First-principles data

LDA run on ordered Sc0.5In0.5N [#166], +2.4% equibiaxial strain in (0001) finished: average volume per atom = 12.0 Å3/atom
optB86b-vdW run on GaZnRhIr [#216] finished: average volume per atom = 13.6 Å3/atom
optB88-vdW run on Na3SbS4 [#215] finished: average volume per atom = 29.3 Å3/atom [lab value: Na3SbS4 (P-421c): volume = 23.39 Å³/atom (diffraction)]
r2SCAN run on Ge3Pb3C2 [#160] finished: average volume per atom = 21.7 Å3/atom